DFT results

Q: What does r²SCAN give for Ca6GeO8 (space group Fm-3m)?
A: The volume is 13.8 Å³ per atom.

Task: estimate the r²SCAN result for δ′-NbN.
Answer: volume 10.7 Å³ per atom
In experiments on it, the volume is 10.55 Å³/atom (diffraction).

Q: What does r²SCAN give for AgGeTeO6 (space group C2/c)?
A: The volume is 12.0 Å³ per atom.

Q: What does r²SCAN give for SrMg2F6 (space group P-31m)?
A: The volume is 13.6 Å³ per atom.

Task: estimate the r²SCAN result for Sr2PbO4 (space group Pbam).
Answer: volume 15.7 Å³ per atom
In experiments on it, the volume is 15.47 Å³/atom (diffraction).

Task: estimate the r²SCAN result for CaGd2O4 (space group Fd-3m).
Answer: volume 16.5 Å³ per atom

Task: estimate the r²SCAN result for BiSc3(BO3)4 (space group R32).
Answer: volume 11.0 Å³ per atom

Task: estimate the r2SCAN+rVV10 result for Sr2SiSe2S2 (space group P21/m).
Answer: volume 25.6 Å³ per atom

Q: What does r2SCAN+U give for Ba2FeInO5 (space group Imma)?
A: The volume is 15.9 Å³ per atom.

Q: What does r2SCAN+U give for Zn2VO4 (space group P4122)?
A: The volume is 10.6 Å³ per atom.

Task: estimate the r2SCAN+U result for NaCr3O8 (space group C2/m).
Answer: volume 13.1 Å³ per atom

Q: What does r²SCAN give for ordered Cd0.5Zn0.5O (space group Pmn21)?
A: The volume is 13.8 Å³ per atom.

Q: What does r²SCAN give for Sr3MgGeN4 (space group Pnna)?
A: The volume is 16.4 Å³ per atom.
As measured, it has a volume of 16.37 Å³/atom (diffraction).

Task: estimate the r2SCAN+U result for BaNi(SO4)2 (space group C2/m).
Answer: volume 13.7 Å³ per atom

Q: What does r2SCAN+rVV10 give for CrSbS3 (space group Pnma)?
A: The volume is 20.3 Å³ per atom.

Task: estimate the r2SCAN+rVV10 result for defect chalcopyrite CdGa2Se4 (space group I-4).
Answer: volume 25.5 Å³ per atom
Experimentally, it has a volume of 25.28 Å³/atom (diffraction).